formula & space group & case & functional & calculated smallest direct gap [eV] & measured \\
\hline
YbAl2Si2 & P-3m1, no. 164 & (11-20) facet, 4.1 Å slab & hybrid DFT (HSE06) & 1.120 & - \\
Cd3SSe2 & P63mc, no. 186 & (10-10) facet, 11.0 Å slab & hybrid DFT (HSE06) & 2.044 & - \\
wurtzite BP & P63mc & - & r²SCAN+D4 & 2.941 & BP (F-43m): smallest direct gap 4.25 eV (film, photo- and electroreflectance) \\
BeCdHgTe3 & Cm, no. 8 & (010) facet, 10.9 Å slab & hybrid DFT (HSE06) & 2.042 & - \\